Computed values

Compound  Space group  Case  Functional  Remark  Result  experimental value
Y3InN4  #221  -  DFT-r2SCAN  -  energy of formation -1.5 eV per atom  -
Hf2Ti3N5  I4/mmm  -  PW91  -  density of states within about 0.4 eV of the Fermi level 0.374 states/eV per atom  -
carborundum  #160  -  Tersoff (force field)  -  volume 10 Å³ per atom  SiC (P3m1): volume = 10.35 Å³/atom (diffraction)
HfSnS4  #74  -  DFT-PBE  -  volume 24 Å³ per atom  -
ZrSc3B2C4  #38  -  PET-OMAD-S (machine-learned potential)  -  bulk modulus 151 GPa  -
Mg2Zn3O5  #160  substitutional F impurity at the O site (site 1 of 5), 6.67% F  DFT-PBE  -  lattice constant a 3.289 Å; lattice constant c 40.29 Å; mean distance from the doped site to its 4 nearest neighbours 2.203 Å; change in volume per atom 2.421 %  -
TaWSSe3  #156  neutral vacancy on the Se sublattice (site 1 of 3), 24-atom cell, from the pure elements  PBE+D3(BJ)  -  defect formation energy 2.7 eV  -
GaBAl4N6  #8  -  DFT (LDA)  doubtful: it includes the strain energy of another functional's geometry  energy of mixing from GaAl2N3 and BAl2N3 in the Cm structure 58.95 meV/atom  -